First-principles data

[HSE06] Cr2F5 (C2/c): calculated band gap = 2.57 eV
[G0W0 with spin-orbit coupling] NaSbI₄ (P2/c): calculated band gap = 2.98 eV
[HSEsol] Hg27SeS26 (F-43m): calculated band gap = 0.29 eV
[r2SCAN] Zr₃₀CN₃₆ (Cm), no spin: calculated band gap = 0.00 eV
[HSE06] PdHf₃N (Cmcm): calculated band gap = 0.00 eV
[HSE06] Al₃AgAs₂Te₂ (Pm): calculated band gap = 1.19 eV
[r2SCAN] LaGe2 (Cmmm): calculated band gap = 0.00 eV [observed: LaGe2 (ThSi2 type (tI12), I41/amd): band gap = 0 eV (a metal, no gap)]
[G0W0 with spin-orbit coupling] SnCaBa (Pnma): calculated band gap = 0.69 eV
[r2SCAN] Rh₆SrGe₄ (P-6m2): calculated band gap = 0.00 eV
[r2SCAN+rVV10] HgCuAgSiSe₄ (I-4): calculated band gap = 0.18 eV
[r2SCAN] sulvanite-type copper tantalum sulfide: calculated band gap = 2.09 eV [observed: optical gap = 2.7 eV (at an unstated temperature, by optical absorption)]
[HSE06] CuSbF6 (Fm-3m): calculated band gap = 1.50 eV